formula & space group & system & theory & remark & result & measured \\
\hline
Ag4PdCoSn2 & Pm & - & PBE & doubtful: it relaxed to a cell whose proportions differ from the given one's by over 8% & calculated bandgap 0.00 eV & - \\
LaCrGe$_3$ & P6$_3$/mmc & under biaxial strain of +1.5% in the (10$\bar{1}$0) plane & PBEsol & - & calculated bandgap 0.00 eV & unstrained LaCrGe3 (hexagonal, P63/mmc): band gap = 0 eV (metallic, no gap) \\
LaNiGa$_2$ & Cmmm & P = 3 GPa & PBEsol & - & atomic volume 18.6 Å^3/atom & - \\
CoNi$_3$Si$_8$ & Cmmm & - & GFN1-xTB (tight binding) & - & atomic volume 14.5 Å^3/atom & - \\